Simulation summary

1. NiCr2S4 (space group C2/m): r²SCAN atomic volume 16 Å^3/atom
2. tetragonal Cr2Ru (space group I4/mmm): r²SCAN atomic volume 13 Å^3/atom
3. tetragonal AlGeHPr (space group P4/nmm): r²SCAN atomic volume 17 Å^3/atom
4. monoclinic Bi2Ir (space group P21/c): r²SCAN+rVV10 atomic volume 25 Å^3/atom
5. orthorhombic strontium indate (space group Pnma): r²SCAN atomic volume 13 Å^3/atom; vs experiment: volume = 13.10 Å³/atom (diffraction)
6. tetragonal As5Cu4Ho2 (space group I4/mmm): r²SCAN+rVV10 atomic volume 17 Å^3/atom
7. rhombohedral yttrium orthoferrite (space group R-3c): r²SCAN+U atomic volume 11 Å^3/atom; vs experiment: YFeO3 (Pnma): volume = 11.19 Å³/atom (diffraction)
8. tetragonal NbW7 (space group P4/mmm): r²SCAN atomic volume 16 Å^3/atom
9. famatinite-type AsCu3Se4: r²SCAN+rVV10 atomic volume 21 Å^3/atom
10. orthorhombic AlBa2LiSi2 (space group Ibam): r²SCAN+rVV10 atomic volume 26 Å^3/atom
11. monoclinic Pb5Te6 (space group C2/m): r²SCAN+rVV10 atomic volume 35 Å^3/atom
12. monoclinic AsLaP4 (space group P21/m): HSE atomic volume 23 Å^3/atom
13. rhombohedral F5Sr2 (space group R3m): r²SCAN atomic volume 14 Å^3/atom
14. monoclinic Al2Ca6O (space group C2/m): r²SCAN atomic volume 27 Å^3/atom
15. MgAgAs-type hafnium nickel tin: r²SCAN atomic volume 19 Å^3/atom; vs experiment: volume = 18.76 Å³/atom (diffraction)
16. tetragonal Ag2CdO4 (space group I41/amd): r²SCANh atomic volume 14 Å^3/atom